r2SCAN meta-GGA predicts that trigonal FrRbAg₂Te₂ (francium rubidium silver telluride) (space group P3̄m1) has a hole effective mass m_h* harmonically averaged over directions of 0.180 m_0.

HISS+SOC predicts that hexagonal ZrTaAlC (zirconium tantalum aluminum carbide) (space group P6₃mc) (lattice fixed to that of TiTaAlC) has a theoretical energy gap of 0.00 eV.

MACE-MPA-0+D3(BJ) (machine-learned potential) gives rhombohedral BaPbI (barium lead iodide) (space group R3̄m) a mean atomic volume of 42.6 Å^3/atom.

DFT (PBEsol) predicts that Li2Ge2AsP (space group Pm) (remark: doubtful: the cell and its end members may not have kept one structure) has an energy of mixing ΔE_mix (reference states: LiGeP and LiGeAs, both in space group R3m) of 2.884 meV/atom.

DFT (PBEsol) predicts that orthorhombic HfTaSi (hafnium tantalum silicide) (space group Fmmm) has a room-temperature resistivity of 27.9 μΩ·cm.

r2SCAN+D3(BJ) gives HfW3Se7Te (space group P3m1) a mean atomic volume of 22.1 Å^3/atom.

MS0 predicts that rhombohedral ordered Sn₀.₁₂₅Si₀.₈₇₅ (space group R3m) (-1% equibiaxial strain in (0001)) has a mean atomic volume of 21.4 Å^3/atom.

Measurements on Cd0.5Zn0.5S0.5Se0.5 (wurtzite, P63mc) find a band gap of 2.43 eV (film, 300 K, optical transmission). DFT (PBEsol) predicts that rhombohedral ordered Cd₀.₅Zn₀.₅S₀.₅Se₀.₅ (space group R3m) has a theoretical energy gap of 1.06 eV.

DFT (PBEsol) predicts that HfSnO4 (space group P-421m) (remark: without LO-TO splitting) has a highest-frequency Γ mode without LO–TO splitting of 762 cm⁻¹.

HSE06 hybrid DFT gives orthorhombic ordered Ba₀.₅Sr₁.₅CoPdN (space group Fmmm) (+1% equibiaxial strain in (010)) a density of states within about 0.2 eV of the Fermi energy of 0.311 states/eV per atom, an energy relative to the unstrained structure of 2.504 meV/atom and a mean in-plane normal stress in the tension-positive convention of 1.901 GPa.

Measurements on unstrained PbTiO3 (P4mm) find a = 3.905, c = 4.156 Å (298 K, diffraction). r2SCAN meta-GGA predicts that tetragonal PbTiO₃ (uniaxial strain ε = -1% along [100]) (remark: doubtful: two programs disagree under PBEsol) has a c-axis lattice parameter of 4.544 Å and a minimum distance from O to its nearest neighbors of 1.741 Å.

r2SCAN meta-GGA gives tetragonal Rb₂PtF₄Cl₂ (space group I4/mmm) (lattice fixed to that of Cs₂PtF₄Cl₂) a lowest Γ-point phonon frequency excluding acoustic modes (imaginary reported as negative) of -63.97 cm⁻¹, a mean clamped-ion dielectric constant of 2.482, an isotropically averaged refractive index n(λ → ∞) of 1.575 and a linear birefringence (e-ray index minus o-ray index) of 0.177.

optB88-vdW predicts that rhombohedral Sr₂PCl (space group R3̄m) (remark: without LO-TO splitting) has a highest-frequency Γ mode without LO–TO splitting of 247 cm⁻¹.

DFT (PBEsol) predicts that trigonal ordered Cd₀.₂₅Hg₀.₂₅Zn₀.₅Se (space group P3m1) has a stiffness matrix element C44 of 15.74 GPa, a ν (Hill average) of 0.349, an aggregate compressional wave velocity V_P of 3.612 km/s, a transverse sound velocity v_t of the polycrystalline aggregate of 1.740 km/s and a θ_D from elastic constants of 198.3 K.

r2SCAN meta-GGA gives monoclinic ordered Sn₀.₂₅Si₀.₇₅ (space group P2/m) a theoretical minimum direct band gap of 0.295 eV.

When CdS (hexagonal (greenockite)) is measured, the band gap is 2.42 eV (direct). r2SCAN meta-GGA gives rhombohedral CdS (cadmium sulfide) (space group R3m) a theoretical energy gap of 1.60 eV.